Simulation summary

- ordered Sr1.5Ca1.5NbO4 (#69): DFT-r2SCAN volume 14.0 A^3/atom
- BaFe2S3 (barium iron sulfide) (#63), (110) slab, 13.5 Å film: DFT-PBE (remark: doubtful) WF 3.41 eV
- Ti-Mo compound TiMo2 (#11), (010) slab, 8.8 Å film: DFT-PBEsol near-Fermi-level density of states (DOS, window half-width ≈ 0.2 eV) 1.088 states/eV per atom
- tolbachite (CuCl2) (C2/m), sheet, 2 layers: PBEsol+D3 CBM depth below vacuum 6.28 eV
- YScSi2O7 (C2), Al substituting for Si, 1 in 6: DFT-r2SCAN ΔE_sub 2.68 eV
- WTiMoS6 (tungsten titanium molybdenum sulfide) (#8), 2D sheet, 2 layers: PBE+D3(BJ) cleavage energy Ecl 0.59 J m-2
- zinc-blende CdSe, (110) slab, 8.8 Å film: HSE06@PBE theoretical VBM–CBM gap 2.06 eV; vs experimental value: bulk CdSe (zincblende, F-43m): band gap = 1.7 eV (300 K)
- CdS5SeZn5 (#156), V(Zn)× center (site 1 of 5), 36-atom cell: vdW-DF-C09 (remark: doubtful: the moment doesn't fit the electron count, so bands are partly filled on this k-mesh) total spin moment ms of the cell 0.703 Bohr magnetons, maximum site-projected spin moment 0.138 Bohr magnetons
- Ga2AlP3 (gallium aluminum phosphide) (#156), (11-20) slab, 7.8 Å film: PET-OMAD-S+D3(BJ) (machine-learned potential) surface energy σ 1.22 J m-2
- chalcopyrite CdGeP2, (110) slab, 4.0 Å film: HSE06@PBE theoretical VBM–CBM gap 1.92 eV; vs experimental value: bulk CdGeP2 (chalcopyrite, I-42d): band gap = 1.72 eV (298 K, direct)
- Al2CTe (#160): r2SCAN+D3(BJ) (remark: doubtful: it includes the strain energy of another functional's geometry) ΔHf -0.04 eV atom⁻¹
- CsF6GeRb (#216), (110) slab, 9.5 Å film: DFT-PBE average nearest-neighbor distance 2.104 Å, film thickness t from the outermost nuclear positions 8.700 Å, minimum nearest-neighbour distance 1.817 Å
- Y-Co-Ga compound Y2CoGa8 (#65): DFT (LDA) near-Fermi-level density of states (DOS, window half-width ≈ 0.4 eV) 0.323 states/eV per atom
- BiSb2ScTe6 (#6), 2D sheet, 1 layer: PET-OMAD-S+D3(BJ) (machine-learned potential) ΔHf -0.26 eV atom⁻¹
- ordered Sc0.5In0.5N (#12): PET-MAD-S 1.6+D3(BJ) (machine-learned potential) (remark: without LO-TO splitting) maximum zone-center phonon frequency (no LO-TO splitting) 617 1/cm
- TaMoSe4 (tantalum molybdenum selenide) (#187), O(i)× center, 24-atom cell, from the pure elements: DFT (LDA) (remark: doubtful: it includes the strain energy of another functional's geometry) formation enthalpy -1.76 eV
- ε-FeSi (#198), (001) slab, 8.9 Å film: DFT-PBE (remark: doubtful) average nearest-neighbor distance 2.304 Å, film thickness t from the outermost nuclear positions 7.437 Å, minimum nearest-neighbour distance 2.279 Å
- ZrTaMo2Si8 (C222): PET-OMAD-S (machine-learned potential) B0 171 GPa
- In5GaSe6 (indium gallium selenide) (#8): DFT (LDA) (remark: doubtful: the gap is so narrow that the bands may be inverted) directional harmonic mean hole mass ⟨1/mh*⟩⁻¹ 0.090 m_0
- BiSb3Te6 (Pm), sheet, 2 layers: PET-MAD-S 1.6+D3(BJ) (machine-learned potential) cleavage energy Ecl 0.36 J m-2
- ScYN2 (scandium yttrium nitride), thin film exposing the (11-20) face, about 8 Å thick, with Bi for the outermost Sc: DFT-PBEsol CBM depth below vacuum 1.93 eV
- Cu3Ga (P63/mmc): DFT-r2SCAN near-Fermi-level density of states (DOS, window half-width ≈ 0.2 eV) 0.283 states/eV per atom
- Si2CGe (Cm), (010) surface, 5.1 Å film: RPBE WF 4.84 eV
- ordered Mg0.6Cd0.4O (#71), (010) slab, 8.9 Å film: HSE06@PBE theoretical VBM–CBM gap 3.10 eV
- IrSi2 (iridium silicide) (#225), (111) slab, 13.1 Å film: DFT-r2SCAN average nearest-neighbor distance 2.428 Å, film thickness t from the outermost nuclear positions 11.12 Å, minimum nearest-neighbour distance 2.414 Å
- W (#229), W(i)× center, 32-atom cell: DFT-PBE near-Fermi-level density of states (DOS, window half-width ≈ 0.4 eV) 0.545 states/eV per atom
- AuSb2 (Pa-3), neutral Au-on-Sb antisite, 24-atom cell: DFT-PBE near-Fermi-level density of states (DOS, window half-width ≈ 0.4 eV) 0.451 states/eV per atom
- ordered In0.6Ga0.4P0.4As0.6 (#160): DFT-PBEsol B0 64 GPa
- Pd4Se (palladium selenide) (#114), (001) slab, 8.5 Å film: DFT-PBE (remark: doubtful: it includes the strain energy of another functional's geometry) surface energy σ 0.99 J m-2
- LaSiGeTaO8 (I-4m2): r2SCAN+D3(BJ)-ATM average electron effective mass 2.41 m_0
- PtPdGe2 (Pmc21), (010) surface, 6.2 Å film: DFT-PBEsol near-Fermi-level density of states (DOS, window half-width ≈ 0.2 eV) 0.486 states/eV per atom
- fergusonite NbO4Y: SevenNet-0 (machine-learned potential) volume 12.8 A^3/atom; vs experimental value: volume = 12.36 Å³/atom (diffraction)